Ga$_4$SrBa (P6/mmm, hexagonal)
functional: r²SCAN, for the best-conducting or the mean polarisation
lowest plasmon excitation energy (polarization-averaged or polarized along the best-conducting direction): 2.19 eV

nepheline (AlNaSiO$_4$), no spin
functional: r²SCAN+rVV10
calculated density: 2.73 g/cm³
cohesive energy E$_c$: 6.01 eV/atom
experiment: AlNaSiO4 (nepheline, hexagonal, P63): density = 2.623 g/cm³ (298 K)

HfCuNaSe$_3$ (Cmcm, orthorhombic)
functional: HSE06
theoretical lowest direct bandgap: 1.09 eV
experiment: HfCuNaSe3 (P21/m): band gap = 1.3 eV (powder, diffuse reflectance)

LaOS (Cmce, orthorhombic)
functional: HSE06
theoretical band gap: 2.50 eV
experiment: optical gap = 2.56 eV (the onset of absorption within the sulphur pairs, at an unstated temperature, by diffuse reflectance, on a powder)

CaCl2-type CaBr$_2$
functional: r2SCAN
remark: without LO-TO splitting
highest phonon wavenumber at q = 0 (without LO–TO splitting): 211 1/cm

LiN$_3$ (R$\bar{3}$m, rhombohedral)
functional: r2SCAN
total magnetic moment per atom: 0.15 Bohr magnetons per atom

TaPtTl (F-43m)
functional: HSE06
theoretical lowest direct bandgap: 1.44 eV

IrSr$_2$SiC$_6$ (P$\bar{6}$m2, hexagonal)
functional: r2SCAN
theoretical band gap: 0.00 eV

AgLiO (P$\bar{6}$m2, hexagonal)
functional: HSE06
theoretical band gap: 0.82 eV

TaO$_3$CN (P2$_1$, monoclinic)
functional: r2SCAN
theoretical lowest direct bandgap: 3.40 eV

Be$_2$HfGe$_2$ (P$\bar{3}$m1, trigonal)
functional: r2SCAN
formation energy: -0.21 eV/atom

Pd$_2$MgLi$_3$Ge$_2$ (I$\bar{4}$2d, tetragonal)
functional: r2SCAN
average volume per atom: 14.3 Å3/atom

Ni$_2$SrGe$_2$ (I4/mmm, tetragonal)
functional: r²SCAN, for the best-conducting or the mean polarisation
lowest plasmon excitation energy (polarization-averaged or polarized along the best-conducting direction): 14.49 eV

AlBe$_2$La (R3m, rhombohedral)
functional: PBEsol
formation energy: -0.08 eV/atom

Na2Ba2P (P-3m1)
functional: optB86b-vdW
calculated density: 2.56 g/cm³
total DOS at the Fermi energy: 0.51 per eV per atom

InLi$_4$NaO$_4$ (C2/m, monoclinic)
functional: HSE06
theoretical lowest direct bandgap: 4.79 eV

Mg2TiIr5B2 (P4/mbm)
functional: r2SCAN
formation energy: -0.66 eV/atom

SbTeI (Pnma, orthorhombic)
functional: HSE06+D3
theoretical band gap: 1.39 eV
experiment: SbTeI (phase not stated): optical gap = 1.25 eV (along c, light polarised E parallel to c)

rutile NbO$_2$
functional: r²SCAN, for the best-conducting or the mean polarisation
lowest plasmon excitation energy (polarization-averaged or polarized along the best-conducting direction): 2.96 eV

MgLi$_2$Br$_4$ (Pc, monoclinic)
functional: r2SCAN
average volume per atom: 28.6 Å3/atom

scandium copper arsenide (ScCuAs₂) (P4/nmm)
functional: PBEsol
average volume per atom: 16.3 Å3/atom

La2RuAlSi (Imm2)
functional: r2SCAN
formation energy: -0.54 eV/atom

delafossite CuLaO$_2$ (R$\bar{3}$m, rhombohedral)
functional: HSE06
total magnetic moment per atom: 0.00 Bohr magnetons per atom

Pd$_6$La$_4$Ca$_5$ (R3, rhombohedral)
functional: r2SCAN
formation energy: -0.65 eV/atom

LiAsSe2 (Cc)
functional: a fit to the RPA's screening (on r²SCAN's bands)
screening parameter μ: 1.18 Å⁻¹

Rh$_2$SrSb$_2$ (I4/mmm, tetragonal)
functional: PBEsol
total magnetic moment per atom: 0.00 Bohr magnetons per atom

CsYO2 (R-3m), carriers: electrons
functional: PBEsol, with the gap widened to HSE06's
electronic dielectric constant with a scissor shift to the HSE06 band gap: 3.7
static dielectric constant with the band gap corrected to the HSE06 value: 21.5

In$_2$Ca (P6$_3$/mmc, hexagonal)
functional: r2SCAN
transport spin polarisation P$_t$ (negative for minority spin): 0.0 %

CaHg2 (P6/mmm)
functional: r2SCAN
formation energy: -0.53 eV/atom
experiment: CaHg2 (phase not stated): formation enthalpy = -169 kJ/mol (298 K, Knudsen effusion mass spectrometry)

Zn2NCl (Ima2)
functional: r²SCAN+rVV10
total magnetic moment per atom: 0.00 Bohr magnetons per atom

K$_3$BC$_2$N$_2$ (Imm2, orthorhombic)
functional: r²SCAN, of the electrons alone, at long wavelengths
n$_{max}$ − n$_{min}$: 0.490
refractive index: 1.869

cubic ZrCaF$_6$ (Fm$\bar{3}$m, cubic)
functional: r²SCAN, of the electrons alone, at long wavelengths
n$_{max}$ − n$_{min}$: 0.000
refractive index: 1.379